Simulation summary

optB88-vdW run on Sc6TeSe5 (P3m1) finished: lowest Γ-point phonon frequency excluding acoustic modes (imaginary reported as negative) = 36.53 cm⁻¹
DFT (LDA) run on δ-WN, (0001) plane strained biaxially by -2.25%, remaining dimensions unchanged finished: density of states within about 0.2 eV of the Fermi energy = 0.459 states/eV per atom, average v_F = 7.768 10⁵ m/s, strain-induced change in total energy = 30.02 meV per atom, mean in-plane normal stress in the tension-positive convention = -22.88 GPa
DFT-PBEsol run on ZrCu2Au (No. 225) (remark: without LO-TO splitting) finished: highest phonon wavenumber at q = 0 (without LO–TO splitting) = 220 cm⁻¹
MS2 run on BaSrNb2O6 (No. 123), under an applied pressure of 20 GPa finished: density of states within about 0.2 eV of the Fermi energy = 0.229 states/eV per atom
vdW-DF2 run on Ta2O5 (Cmmm) finished: computed minimum direct energy gap = 2.688 eV [measured: Ta2O5 (Amm2): band gap 4.0 eV (powder, diffuse reflectance)]
DFT-PBEsol run on Hf3ZrC4 (No. 65) finished: distance from Hf to its farthest first-shell neighbor = 2.311 Å
DFT-r2SCAN run on InAlNAs (No. 25) finished: density of states within about 0.2 eV of the Fermi energy = 0.223 states/eV per atom, average v_F = 6.651 10⁵ m/s
LAK run on HfPtSi (No. 216), +3% [001] uniaxial strain, lateral dimensions fixed finished: strain-induced change in total energy = 11.95 meV per atom, σ_uniaxial (tensile > 0) = 6.615 GPa
PET-MAD-S 1.6 (machine-learned potential) run on ScAlN2 (No. 33), under an applied pressure of 9 GPa finished: atomic volume = 11.1 A^3/atom
DFT-PBE run on Y4MnCuTi2O12 (No. 2), -1.5% biaxial strain parallel to (001) finished: atomic volume = 11.5 A^3/atom
DFT-HSE06 run on brookite TiO2 (No. 61) finished: computed minimum direct energy gap = 3.832 eV [measured: band gap 3.2 eV (brookite)]
DFT-PBEsol run on LaTiNO2 (I212121) finished: ΔH_f = -2.84 eV atom⁻¹
RPBE run on ZrTiGe2 (Pmmn) finished: density of states within about 0.2 eV of the Fermi energy = 0.440 states/eV per atom
DFT-PBEsol run on MgMn3Se4 (P-4m2) finished: computed band gap = 1.26 eV
PW91 run on Pb3Se2Te (No. 164), +0.75% biaxial strain parallel to (0001) (remark: without LO-TO splitting) finished: highest phonon wavenumber at q = 0 (without LO–TO splitting) = 136 cm⁻¹
GW (G0W0@LDA) run on cubic perovskite SrTiO3, shear strain of +0.75% between the [110] and [001] directions finished: computed band gap = 3.37 eV [measured: unstrained SrTiO3 (cubic perovskite, Pm-3m): band gap 3.2 eV]
WC run on SnGe2Si3N8 (No. 5), (001) plane strained biaxially by +2%, remaining dimensions unchanged (remark: doubtful) finished: hole effective mass m_h* harmonically averaged over directions = 1.408 m₀
revPBE run on Ba2InNbO6 (P4/mmm) (remark: doubtful) finished: electron effective mass m* = 0.46 m₀
PET-OMat-S (machine-learned potential) run on HfMoC (No. 156) finished: bulk elastic modulus = 198 GPa
optB88-vdW run on NbN (No. 225) (remark: without LO-TO splitting) finished: highest phonon wavenumber at q = 0 (without LO–TO splitting) = 373 cm⁻¹
GFN1-xTB (tight binding) run on NbMoS4 (Pmma), at 2 GPa finished: density of states within about 0.4 eV of the Fermi energy = 0.565 states/eV per atom
WC run on GeHg2SnO5 (P3m1) finished: computed band gap = 0.00 eV
EAM (force field) run on Co2PtPd (No. 47) finished: atomic volume = 13.0 A^3/atom
DFT-PBEsol run on LaBrCl2 (No. 6), uniaxially strained by +1.5% along [100] finished: atomic volume = 27.4 A^3/atom
DFT (LDA) run on Li8TiO6 (P63cm) finished: C33 = 146.2 GPa, C44 = 64.75 GPa, Poisson's ratio (Voigt–Reuss–Hill average) = 0.240, polycrystalline P-wave velocity = 7.982 km s⁻¹, polycrystalline transverse sound velocity = 4.667 km s⁻¹, Θ_D (elastic) = 741.9 K
PBE+D3(BJ) run on HfTi3S7Se (No. 156), under an applied pressure of 4.5 GPa finished: a = 3.377 Å, c = 21.47 Å, mass per unit volume = 4.900 g/cc, mean nearest-neighbour (NN) spacing = 2.429 Å, ⟨d⟩ from the Ti site to its 6 NNs = 2.420 Å
DFT (LDA) run on In2Ga3Al3N8 (Pm), -1.5% biaxial strain in the (001) plane, other dimensions held finished: computed minimum direct energy gap = 1.181 eV
DFT (LDA) run on InGaSe2 (No. 160), uniaxially strained by +3.6% along [11-20] (remark: doubtful: the gap is so narrow that the bands may be crossed or inverted) finished: computed minimum direct energy gap = 0.096 eV
DFT-r2SCAN run on TaSbO5 (I4mm), at 2.5 GPa (remark: doubtful) finished: hole effective mass m_h* harmonically averaged over directions = 1.440 m₀
PET-OMat-S (machine-learned potential) run on Li2FeSiO4 (No. 38) finished: arithmetic mean of the Voigt and Reuss shear moduli = 60.74 GPa, Young's modulus (Voigt–Reuss–Hill average) = 125.8 GPa, highest Γ-point phonon frequency of the simulation cell = 883.8 cm⁻¹, Poisson's ratio (Voigt–Reuss–Hill average) = 0.036, polycrystalline P-wave velocity = 6.333 km s⁻¹, polycrystalline transverse sound velocity = 4.394 km s⁻¹
DFT-r2SCAN run on body-centered cubic Mo finished: a = 3.154 Å, mass per unit volume = 10.15 g/cc, mean nearest-neighbour (NN) spacing = 2.732 Å [measured: a = 3.15 Å, density 10.2 g/cm³ (cubic)]
MACE-MPA-0 (machine-learned potential) run on SrTi3O6 (No. 155) finished: lowest Γ-point phonon frequency excluding acoustic modes (imaginary reported as negative) = -264.1 cm⁻¹